Measurements on InAgSe2 (I-42d) find a formation enthalpy of -241.8 kJ/mol, or -0.6265 eV/atom. At the HSE06 level, orthorhombic InAgSe2 (space group No. 40) (remark: doubtful: it includes the strain energy of another functional's geometry) shows an E_form of -0.5 eV/atom.
At the PET-OMat-S (machine-learned potential) level, Co4Pd4PtCu4 (space group I4/m) shows an E_form of 0.0 eV/atom.
At the PBEsol level, Ba2Mg6GaSi2 (space group Cm) shows an E_form of -0.2 eV/atom.
At the PBEsol level, Sc3IrRhGe (space group I4/mmm) shows an E_form of -0.9 eV/atom.
At the rev-vdW-DF2 level, trigonal Al4Ga3InSe8 (space group No. 156) shows an E_form of -0.6 eV/atom.
When TiPbO3 (P4mm) is measured, the formation enthalpy is -1194 kJ/mol (298 K, Kubaschewski's thermochemical tables). At the PBEsol level, PX-phase TiPbO3 shows an E_form of -2.4 eV/atom.
According to HSE06, tetragonal SnCo2Ni5 (space group No. 139) has an E_form of -0.1 eV/atom.
At the HSE06 level, tetragonal UAg2F8 (space group No. 139) shows an E_form of -2.6 eV/atom.
At the optPBE-vdW level, trigonal BeCdPb2Se4 (space group No. 156) (remark: doubtful: it includes the strain energy of another functional's geometry) shows an E_form of -0.4 eV/atom.
At the SevenNet-0 (machine-learned potential) level, orthorhombic C3Si2 (space group No. 74) (remark: doubtful: it relaxed to a cell whose proportions differ from the given one's by over 8%) shows an E_form of 0.4 eV/atom.
At the MS2 level, monoclinic Hg2CdS3 (space group No. 9) (remark: doubtful: it includes the strain energy of another functional's geometry) shows an E_form of -0.3 eV/atom.
At the r2SCAN+D4 level, tetragonal AlCuOTe (space group No. 129) (remark: doubtful: it includes the strain energy of another functional's geometry) shows an E_form of -1.1 eV/atom.
According to LDA, RhPdNi2Ge2 (space group P4mm) (remark: doubtful: it includes the strain energy of another functional's geometry) has an E_form of -0.5 eV/atom.
According to MACE-MPA-0 (machine-learned potential), TiCu3 (space group Pmmn) has an E_form of -0.1 eV/atom.
At the optB88-vdW level, monoclinic Mo3NbS7Se (space group No. 8) (remark: doubtful: it includes the strain energy of another functional's geometry) shows an E_form of -1.1 eV/atom.
According to PBEsol, Cs3RbK2P2 (space group P3m1) has an E_form of -0.2 eV/atom.